DFT results

CuMg$_{4}$Rh$_{3}$ (I4/mmm, no. 139) was studied in HSE06 hybrid DFT (remark: doubtful: it includes the strain energy of another functional's geometry), where its E$_{form}$ equals -0.55 eV/atom. As$_{2}$Bi$_{3}$Ga$_{6}$In$_{2}$Sb$_{3}$ (C2, no. 5) was studied in GGA-PBEsol, where its ΔE$_{mix}$ vs. Pmm2 InGa$_{3}$AsSb$_{3}$ and Pmm2 InGa$_{3}$AsBi$_{3}$ equals 3.159 meV per atom. Within v2-sregTM, the (100) surface of Ag$_{2}$CuMg (I$\bar{4}$m2, no. 119) (3.9 Å thick) is found to have a density of electronic states g(E) within roughly 0.2 eV on either side of the Fermi level of 0.395 states/eV per atom. Within SevenNet-l3i5+D3(BJ) (machine-learned potential), a neutral oxygen monovacancy (next to 3 Si and 1 Zn) in O$_{8}$Si$_{3}$Zn$_{2}$ (C2/m, no. 12) (relative to the pure elements, supercell of 39 atoms) is found to have a formation enthalpy of 5.96 eV. Within r2SCAN meta-GGA, Ti2Nb2CN3 (P4mm) is found to have a volume of 10.3 Å³/atom. Within r2SCAN meta-GGA, a substitutional palladium impurity at the nickel site (5-fold site) in Ni$_{2}$Si$_{3}$Ti (I4/mmm, no. 139) (substitution level 1/16) is found to have a density of electronic states g(E) within roughly 0.4 eV on either side of the Fermi level of 0.433 states/eV per atom. In experiments on YMn2Ge2 (I4/mmm), the ordered moment is 2.23 μB (for Mn, 2 K, neutron powder diffraction). YMn2Ge2 (Fmmm) was studied in DFT-LDA, where its density of electronic states g(E) within roughly 0.4 eV on either side of the Fermi level equals 0.678 states/eV per atom, its degree of spin polarisation around E$_{F}$ equals -5.69 % and its maximum atom-resolved spin moment equals 1.832 μB. MgNZr$_{2}$ (R3m, no. 160) was studied in r2SCAN meta-GGA, where its density of electronic states g(E) within roughly 0.4 eV on either side of the Fermi level equals 0.569 states/eV per atom. The (010) surface of MgZnS2 (Pmc21) (6.8 Å film) was studied in sX-LDA, where its electron affinity χ equals 3.38 eV. A substitutional arsenic impurity at the bismuth site in AgBiYb (P6$_{3}$mc, no. 186) (substitution level 1/12) was studied in r2SCAN meta-GGA, where its lattice parameter a equals 4.808 angstrom, its c-axis lattice parameter equals 7.702 angstrom, its mean dopant–neighbour distance over the 10 closest atoms equals 3.117 angstrom and its ΔV/V (per-atom volumes) equals -1.395 %. Within r²SCAN+D3(BJ), the (10$\bar{1}$0) surface of Al$_{3}$As$_{2}$P (P6$_{3}$mc, no. 186) (6.9 Å thick) is found to have an electron affinity χ of 3.74 eV. A neutral aluminum-on-indium antisite in Al$_{3}$Ga$_{2}$InP$_{6}$ (P3m1, no. 156) (relative to the pure elements, supercell of 48 atoms) was studied in MACE-MPA-0 (machine-learned potential), where its formation enthalpy equals -1.06 eV.